1. Al₂CO (aluminum monoxycarbide) [I4̄2d], uniaxial [100] strain of -1%: r2SCAN meta-GGA average volume per atom 11.1 A^3/atom
2. NO2 [P-1], at 8 GPa: sX-LDA average volume per atom 9.1 A^3/atom; vs experimental value: NO2 (P21/c) at ambient pressure: volume = 13.54 Å³/atom (228 K, diffraction)
3. Pb₂TeBr₂ [R3̄m]: rVV10 average volume per atom 35.6 A^3/atom
4. ordered Mg₀.₅Zn₀.₅Se₀.₇₅Te₀.₂₅ [Cm]: r2SCAN meta-GGA average volume per atom 26.0 A^3/atom
5. PdAgNiSn₂ [P3m1]: r2SCAN meta-GGA average volume per atom 18.3 A^3/atom
6. Nb₄Ni [Fmmm]: r²SCAN+rVV10 average volume per atom 16.3 A^3/atom
7. HfTaTi₂N₄ [Cmmm]: r2SCAN meta-GGA average volume per atom 10.4 A^3/atom
8. LaPtP [I4₁md]: PET-MAD-S 1.6 (machine-learned potential) average volume per atom 21.2 A^3/atom
9. ordered HgSi₀.₅Ge₀.₅P₂ [I4̄]: HSE06 hybrid DFT average volume per atom 21.7 A^3/atom
10. Cr3CoSn2 [P4mm]: PET-OMat-S (machine-learned potential) average volume per atom 15.1 A^3/atom
11. Zn₃SnS₂Se₂ [Cmmm]: DFT (PBEsol) average volume per atom 18.9 A^3/atom
12. Ta₂Ni₃Ir [R3̄m]: DFT (PBEsol) average volume per atom 13.3 A^3/atom